{"formula": "KH3Se2O6", "sg": "Pbcn, no. 60", "xc": "BLYP", "lattice constant a [Å]": 16.849, "lattice parameter b [Å]": 6.712, "c [Å]": 6.738}
{"formula": "SnNbNi2", "sg": "Fm-3m, no. 225", "xc": "HSE06", "Debye temperature (ΘD) [K]": 342, "measured": "Debye temperature 208 K (calorimetric, low-temperature specific heat)"}
{"formula": "Ga3Co", "sg": "P42/mnm, no. 136", "xc": "r2SCAN", "total magnetic moment per atom [μB per atom]": 0.00}
{"formula": "Li2GeO3", "sg": "Cmc21, no. 36", "xc": "LAK", "remark": "without LO-TO splitting", "highest phonon wavenumber at q = 0 (without LO–TO splitting) [cm⁻¹]": 818}